DFT results

zinc-blende MgTe / PET-MAD-S 1.6 (machine-learned potential) / mean atomic volume: 33.7 Å^3/atom [expt.: MgTe (P63mc): volume 33.00 Å³/atom (diffraction)]
WRe2 in Fmmm / r2SCAN meta-GGA / mean atomic volume: 15.2 Å^3/atom
PbSnSSe in P4/mmm, +2% uniaxial strain along [110] / PET-OMat-S (machine-learned potential) / mean atomic volume: 28.0 Å^3/atom
Li4GeO4 in P-1, +2% biaxial strain in the (001) plane / rigid-ion Morse (force field) / mean atomic volume: 10.5 Å^3/atom [expt.: unstrained Li4GeO4 (Cmcm): volume 9.60 Å³/atom (diffraction)]